Simulation summary

We ran r2SCAN on Co2Pt2Ni3 (Cm) and found that its ⟨d⟩ from the Pt site to its 12 NNs is 2.587 Å.
We ran rev-vdW-DF2 on hexagonal WSnS2Se2 (P-6m2) and found that its E_f is -0.4 eV per atom.
When hexagonal NbNi7 (P-6m2) is calculated with PBEsol+SOC, the electronic density of states near the Fermi level (within about 0.2 eV) is 1.412 states/eV per atom.
When rhombohedral Al2Ga3P4As (R3m) is calculated with HSE06, the calculated electronic band gap is 2.1 eV.
We ran HSE06 on CoNi5O8 (F-43m) (+2% biaxial strain in the (111) plane, other dimensions held) (remark: doubtful) and found that its net magnetization is 0.1 μB/atom.
When orthorhombic Ti3SiO (Cmcm) is calculated with PBEsol, the E_f is -1.6 eV per atom.
We ran r²SCAN+rVV10 on trigonal Ta2Sn3S6Se4 (P3m1) (at p = 1 GPa) and found that its electronic density of states near the Fermi level (within about 0.4 eV) is 0.260 states/eV per atom.
Experiment gives NbN (Fm-3m) a volume of 10.47 Å³/atom (diffraction). We ran PBEsol on epsilon-NbN (P63/mmc) and found that its cell volume per atom is 11 Å³/atom.
Experiment gives unstrained RuSi (P213) a band gap of 0.26 eV (electrical transport). When FeSi-type ruthenium monosilicide (P213) (+2.4% [110] uniaxial strain) is calculated with HSE06, the calculated electronic band gap is 0.6 eV.
In the lab, BaAg2SnSe4 (orthorhombic, I222) shows a density of 5.88 g/cm³ (X-ray density). When BaAg2SnSe4 (I-4) is calculated with r2SCAN, the ρ is 5.812 g/cm^3 and the mean nearest-neighbour distance is 2.702 Å.
Measurements on unstrained C7H5Br2NO2 (P-1) find a volume of 12.35 Å³/atom (293 K, diffraction). When triclinic C7H5Br2NO2 (P-1) (-3% [001] uniaxial strain) is calculated with r²SCAN+D3(BJ), the cell volume per atom is 12 Å³/atom.
We ran PBEsol on rhombohedral LaGaH6 (R-3m) and found that its E_f is -0.2 eV per atom.
We ran rVV10 on C32H22Br2O2 (P-1) and found that its lowest q = 0 optical phonon frequency ν_opt (minus sign if imaginary) is 22.41 cm^-1.
We ran optB88-vdW on tetragonal Ni4BPb (P4/mmm) and found that its cell volume per atom is 13 Å³/atom.
When trigonal TaWS2Te2 (P3m1) ((0001) biaxial strain, ε = -2.4%) is calculated with rev-vdW-DF2 (remark: doubtful: the average over energy may be far from the value at the Fermi level itself, and can even change the other way), the electronic density of states near the Fermi level (within about 0.4 eV) is 0.525 states/eV per atom.
When Na2Li2CaBi2 (R-3m) is calculated with r²SCAN+SOC, the hole effective mass (harmonic mean over directions) is 0.100 m_0.